| Crystal | Space group | System | measured | Method | Volume [Å³ per atom] |
|---|---|---|---|---|---|
| BiTaSe4 | #8 | - | - | PBE | 29 |
| Mg2ZnO3 | #164 | +1% biaxial strain in the (0001) plane | - | PBEsol | 11 |
| beta-silicon nitride | - | +1.2% biaxial strain in the (0001) plane | unstrained Si3N4 (P63/m): volume = 10.40 Å³/atom (295 K, diffraction) | MACE-MPA-0+D3(BJ) (machine-learned potential) | 11 |
| Hf2ZrTiSi4 | Pm | -1.5% biaxial strain in the (100) plane | - | PBEsol | 16 |
| Zn3SSe2 | #71 | - | - | r2SCAN | 18 |
| InBAl2P4 | P3m1 | - | - | PET-MAD-S 1.6 (machine-learned potential) | 20 |
| NiVTe4 | P21/m | - | - | MACE-MPA-0 (machine-learned potential) | 26 |
| LiAlO2 | Pna21 | - | LiAlO2 (P41212): volume = 10.52 Å³/atom (diffraction) | r2SCAN | 10 |
| B2 CuZr | - | - | - | PET-OMat-S (machine-learned potential) | 17 |
| vacancy-ordered double perovskite rubidium hexachlorotitanate | - | - | volume = 27.13 Å³/atom (diffraction) | SCAN | 27 |
| AgInTe2 | R3m | - | AgInTe2 (I-42d): volume = 33.02 Å³/atom (diffraction) | PBE+D3 | 34 |
| ordered In0.5Ga0.5P0.5Sb0.5 | #25 | - | - | LDA | 26 |
| ZrO2 | P42/nmc | -3.6% biaxial strain in the (001) plane | unstrained ZrO2 (P42/nmc): volume = 11.16 Å³/atom (diffraction) | PBE | 11 |
| ordered Hf0.5Ti0.5O2 | #115 | - | - | BLYP | 11 |
| delta-titanium nitride | - | -0.75% biaxial strain in the (001) plane | unstrained TiN (Fm-3m): volume = 9.51 Å³/atom (diffraction) | PBEsol | 9 |
| Fe3Co3Mg2C2 | P4mm | -0.5% uniaxial strain along [110] | - | SevenNet-0 (machine-learned potential) | 11 |
| cubic BaTiO3 | Pm-3m | -2.4% uniaxial strain along [110] | unstrained BaTiO3 (Pm-3m): volume = 13.14 Å³/atom (298 K, diffraction) | PBEsol | 12 |
| wurtzite InP | P63mc | - | InP (F-43m): volume = 25.41 Å³/atom (diffraction) | GFN1-xTB (tight binding) | 27 |
| monoclinic aluminum niobate | - | -1.5% biaxial strain in the (001) plane | - | SevenNet-l3i5 (machine-learned potential) | 12 |
| Ni2GeSi2 | #139 | - | - | PBEsol | 14 |
| TlAl7 | R-3m | - | - | LDA | 18 |
| niobium diarsenide | #12 | started as C2/m | volume = 18.01 Å³/atom (295 K, diffraction) | PBEsol | 18 |
| wurtzite HgTe | P63mc | - | HgTe (F-43m): volume = 33.50 Å³/atom (diffraction) | revPBE+D3 | 35 |
| cubic perovskite barium zirconate | - | - | volume = 14.73 Å³/atom (diffraction) | LDA | 14 |
| Ni2PtPd | I4/mmm | - | - | PBE | 13 |
| TaVCSi | R3m | at 10 GPa | - | PET-OMat-S (machine-learned potential) | 12 |
| Pt2Al3 | #164 | at 16 GPa | - | EAM (force field) | 15 |
| cobalt trifluoride | #167 | - | volume = 12.09 Å³/atom (diffraction) | r2SCAN | 12 |
| magnesium iodide | #166 | - | MgI2 (P-3m1): volume = 34.18 Å³/atom (150 K, diffraction) | r²SCAN+rVV10 | 34 |
| antifluorite magnesium germanide | - | - | - | WC | 22 |
| La5Si3 | #140 | - | volume = 28.05 Å³/atom (diffraction) | PET-OMat-S (machine-learned potential) | 28 |
| Ti6AlSiC4 | #187 | - | - | PBEsol | 12 |